Calculated properties

With DFT (r2SCAN), we obtain for MgRh6Pt (space group C2/m) a N(E) within ~0.2 eV of E_F of 1.118 states/eV per atom. Calculations on ytterbium orthotantalate (YbTaO4) (space group I41/amd) with DFT (r2SCAN) (remark: 4f levels left out) yield a computed direct gap E_g,dir of 4.942 eV. With DFT (PBEsol), we obtain for Ba2UAg2S5 (space group C2/m) (remark: without LO-TO splitting) a top zone-centre optical mode of 311 cm^-1. Calculations on ordered Mg0.5Zn0.5O (space group I-42d) (under biaxial strain of -0.75% in the (001) plane) with LAK (remark: doubtful) yield a reciprocal of the direction-averaged inverse hole effective mass of 1.068 m_0. Calculations on LaCuO3 (space group R-3c) with DFT (r2SCAN) yield a V/N of 11.5 Å³ per atom. Experiment gives it a volume of 11.54 Å³/atom (diffraction). With DFT (r2SCAN), we obtain for BaCaSnBiO6 (space group F-43m) (at a pressure of 12 GPa) a V/N of 13.9 Å³ per atom. Calculations on Ca4Bi2O (space group I4/mmm) (under +3.6% shear between [001] and [100]) with HLE16 yield a reciprocal of the direction-averaged inverse hole effective mass of 0.269 m_0. With EAM (force field), we obtain for Mo7Pt (space group P4/mmm) a bulk modulus B_0 of 252 GPa.